crystal & space group & system & experimental value & theory & total magnetic moment per atom [Bohr magnetons per atom] \\
\hline
ordered CrSe0.5Te0.5 & P4mm & cell parameters taken from Mn2SeTe & - & rev-vdW-DF2 & 0.17 \\
CuLa2O6V & P4/mmm & - & - & MS2 & 0.15 \\
FeSbO4 (iron(III) antimonate) & F222 & +2.4% biaxial strain in (100), no Poisson relaxation & - & DFT (PBE) & 0.00 \\
HfMo2O8Ti & P2/m & +1.5% [001] uniaxial strain, lateral dimensions fixed & - & DFT (PBEsol) & 0.33 \\
KBa2V2O7 & I4mm & - & - & r2SCAN meta-GGA & 0.08 \\
isoferroplatinum (FePt3) & - & - & FePt3 (disordered fcc, Fm-3m): saturation moment per atom = 1 μB (disordered by cold working, low temperature) & PW91 & 1.08 \\
O8Ti3V & P2/m & - & - & r2SCAN meta-GGA & 0.08 \\
Ge3NaO8V & P-1 & - & - & PBE+U & 0.00 \\
BCoNi & Fmmm & - & - & DFT-LDA & 0.23 \\
CCrNTi & Cm & +2.4% uniaxial deformation along [010] & - & revPBE & 0.00 \\
AuMn & C2/m & - & - & DFT (PBE) & 0.00 \\
Cu2GaInO5 & P6_3/mmc & - & - & DFT-LDA & 0.00 \\
rutile vanadium(IV) oxide & - & - & - & PW91 & 0.33 \\
MnO6RuV2 & R3 & - & - & DFT-LDA & 0.71 \\
ScSe2Te2V & P-6m2 & - & - & PBE+D3(BJ) & 0.20 \\
KS2Ti & R-3m & under biaxial strain of -1.5% in the (11-20) plane & - & DFT (PBEsol) & 0.22 \\
Cu3Au-type MnNi3 & - & - & saturation moment per atom = 1.02 μB (atomically ordered) & MS2 & 1.38 \\
ClF2V & P4/mmm & under biaxial strain of +1.5% in the (110) plane & - & DFT (PBE) & 0.50 \\
MnCl2 (manganese dichloride) & R-3m & cell parameters taken from NiCl2 & - & LDA (VWN) & 1.67 \\
magnetite (Fe3O4) & Fd-3m & at 6 GPa & Fe3O4 (inverse spinel, Fd-3m) at ambient pressure: saturation moment per atom = 0.586 μB (low temperature) & r2SCAN meta-GGA & 0.57 \\
CaCd4Sb4Ti & P2/m & - & - & RPBE & 0.19 \\
TlMnO3 & P63cm & - & - & r2SCAN meta-GGA & 0.80 \\
Li3Mn3O8Sb & C2/m & under biaxial strain of +3.6% in the (001) plane & - & DFT (PBEsol) & 0.20 \\
PbTi2NbO6 & R32 & - & - & DFT (PBE) & 0.09 \\
ordered EuCd0.5Zn0.5 & P4/mmm & under 2 GPa pressure & - & DFT (PBEsol) & 3.49 \\
Ba2PVO6 & P4/mmm & - & - & HSE06 hybrid DFT & 0.20 \\
Al2Co3Ru3 & P-6m2 & - & - & revPBE & 0.55 \\
BiCaFeO6Pb & F-43m & - & - & AM05+U & 0.37 \\
Fe2PtNi & Pmmm & - & - & BLYP & 1.61 \\
MnSe2Zn & P3m1 & - & - & AM05 & 1.25 \\
Fe4Ni2Ge5 & C2/m & - & - & DFT (PBE) & 0.15 \\
Bh CoPt & P-6m2 & - & CoPt (P4/mmm): saturation moment per atom = 1.2 μB (magnetization) & LAK & 1.17 \\